Simulation summary

LDA gives L21 FeCo2Ge (under 2.5 GPa pressure) a ⟨vF⟩ of 2.444 10⁵ m/s and a maximum local spin moment of 2.734 μB.
PBE predicts that CsNiCl3-type CsCdBr3 ([11-20] axis strained uniaxially by -1%) has a lowest q = 0 optical phonon frequency ν_opt (minus sign if imaginary) of 14.60 1/cm, a mean clamped-ion dielectric constant of 3.283 and a zero-frequency electronic refractive index (directional average) of 1.812. When unstrained CsCdBr3 (hexagonal, P63/mmc) is measured, the refractive index is 1.76 (at 1000 nm).
PBE gives HfZrGe2O8 in I-4 (remark: doubtful) a directionally averaged hole effective mass (harmonic mean) of 1.465 mₑ.
PET-OMat-S (machine-learned potential) predicts that Pt2HfSi in P21/m (remark: doubtful: it relaxed to a cell whose proportions differ from the given one's by over 8%) has a bulk modulus B of 144 GPa.
B3LYP gives hexagonal Bi1 O3 Sc1 in P6_3/mmc, no. 194 a calculated energy gap of 3.28 eV.
revTPSS predicts that hcp Ta in P6_3/mmc, no. 194 has an atomic volume of 18.2 Å³/atom. When Ta (P-421m) is measured, the volume is 18.34 Å³/atom (diffraction).
r2SCAN+rVV10 gives monoclinic Nb1 Pt1 S2 Se2 in C2/m, no. 12 (cell parameters taken from TiPtS2Se2) an electronic density of states near the Fermi level (within about 0.2 eV) of 0.569 states/eV per atom.
PBE gives rocksalt LaS an electronic density of states near the Fermi level (within about 0.2 eV) of 0.578 states/eV per atom, a ⟨vF⟩ of 6.905 10⁵ m/s, a GH of 40.13 GPa, a Young's modulus E in the Hill approximation of 103.3 GPa, an elastic stiffness coefficient c11 of 193.0 GPa and an elastic stiffness coefficient c12 of 24.95 GPa.